Simulation summary

Within DFT (LDA), In<sub>3</sub>GaSe<sub>3</sub>S (P3m1, #156) (+1.6% biaxial strain in the (0001) plane) (remark: without LO-TO splitting) is found to have a top zone-centre optical mode of 274 cm^-1.

L12 Mg<sub>3</sub>In was studied in PET-OMat-S (machine-learned potential), where its Voigt–Reuss–Hill shear modulus equals 15.55 GPa, its polycrystalline Young's modulus (Hill) equals 40.74 GPa, its C<sub>11</sub> equals 51.55 GPa, its C<sub>12</sub> equals 27.79 GPa, its C<sub>44</sub> equals 18.63 GPa and its ν (Hill average) equals 0.310.

TaScAs₂Cl₂ (#10) was studied in PBE+D3(BJ), where its E<sub>form</sub> equals -0.77 eV/atom.

Within CHGNet 0.3.0 (machine-learned potential), BaYCuCoO5 (P4mm) (+2% uniaxial strain along [100]) is found to have a mean atomic volume of 13.2 A^3/atom.

Within PET-OMat-S (machine-learned potential), Ge2STe (Pm) is found to have a mean atomic volume of 26.7 A^3/atom.

Within GFN1-xTB (tight binding), NbWMo<sub>2</sub>S<sub>8</sub> (P3m1, #156) is found to have a density of states N(E) averaged over approximately E<sub>F</sub> ± 0.4 eV of 0.236 states/eV per atom.

Within r2SCAN+rVV10, BaSrZr<sub>2</sub>O<sub>6</sub> (P4/mmm, #123) (+5.4% shear strain between [100] and [001]) is found to have a hole effective mass (harmonic mean over directions) of 1.351 m₀.

Y<sub>2</sub>O<sub>3</sub> (R-3c, #167) was studied in DFT-r2SCAN, where its CBM effective mass equals 0.52 m₀.

TiO<sub>2</sub> (P6<sub>2</sub>22, #180) was studied in MACE-MPA-0 (machine-learned potential), where its mean atomic volume equals 20.2 A^3/atom. Experimentally, TiO2 (P42/mnm) has a volume of 10.41 Å³/atom (diffraction).

CsRbIn<sub>2</sub>Cl<sub>6</sub> (F-43m, #216) was studied in optB88-vdW, where its calculated E<sub>g</sub>^dir equals 2.051 eV.

GaBP<sub>2</sub> (R3m, #160) (on the lattice of InBP2) was studied in DFT-PBE, where its average nearest-neighbor distance equals 2.186 Å and its mean bond length between the Ga site and its 4 nearest neighbours equals 2.403 Å.

Within optB88-vdW, CuMnO<sub>2</sub> (P-1, #2) is found to have a net magnetization of 0.00 Bohr magnetons per atom.

SnGeTi₄O₁₂ (C2) was studied in LAK, where its calculated E<sub>g</sub>^dir equals 4.296 eV.

half-Heusler ZrPdSn was studied in DFT-r2SCAN (remark: doubtful: the cell isn't fully relaxed), where its aggregate compressional wave velocity V<sub>P</sub> equals 5.090 km/s, its transverse acoustic velocity v<sub>T</sub> in polycrystalline form equals 2.744 km/s and its θ<sub>D</sub>^el equals 328.4 K.

ZrNi (P4/nmm) (at 7.5 GPa) was studied in DFT-PBEsol, where its cell length a equals 3.199 Å, its unit cell dimension c equals 5.934 Å, its crystallographic density D<sub>x</sub> equals 8.199 g/cm^3, its average nearest-neighbor distance equals 2.609 Å and its mean bond length between the Zr site and its 14 nearest neighbours equals 2.948 Å.

Within PET-OMat-S (machine-learned potential), ZrCu (Pm-3m, #221) is found to have a K<sub>0</sub> of 114 GPa. In experiments on ZrCu (amorphous), the bulk modulus is 101.2 GPa.

YScTa2O8 (Cm) was studied in DFT-HSE06, where its calculated E<sub>g</sub>^dir equals 5.478 eV.

Within DFT-PBE, VCo2NiSi2 (Pmc21) is found to have a longest center-to-vertex distance in the Co coordination polyhedron of 2.279 Å.

Within DFT (LDA), Ti<sub>2</sub>CuAl (P4/mmm, #123) is found to have a density of states N(E) averaged over approximately E<sub>F</sub> ± 0.2 eV of 0.999 states/eV per atom.

Within DFT-PBE, TeMoO6 (P4/mmm) is found to have a mean atomic volume of 13.8 A^3/atom.

Within PET-OMat-S (machine-learned potential), CSi<sub>7</sub> (Amm2, #38) (-1% uniaxial strain along [010]) is found to have an E(ε) − E(0) of 0.894 meV atom⁻¹ and a uniaxial stress σ (positive in tension) of -1.512 GPa.

Within DFT (LDA), In<sub>2</sub>AlSbAs<sub>2</sub> (I-4m2, #119) is found to have a mean atomic volume of 27.8 A^3/atom.

Al4NPSb2 (R3m) was studied in PET-OMat-S (machine-learned potential), where its C<sub>11</sub> equals -108.6 GPa, its C<sub>12</sub> equals 235.7 GPa, its C<sub>13</sub> equals 43.86 GPa, its C<sub>33</sub> equals 147.3 GPa and its C<sub>44</sub> equals 10.32 GPa.

BaAlGeH (P3m1, #156) (-1.5% uniaxial strain along [0001]) was studied in DFT-PBEsol, where its E(ε) − E(0) equals 0.855 meV atom⁻¹ and its uniaxial stress σ (positive in tension) equals -0.812 GPa.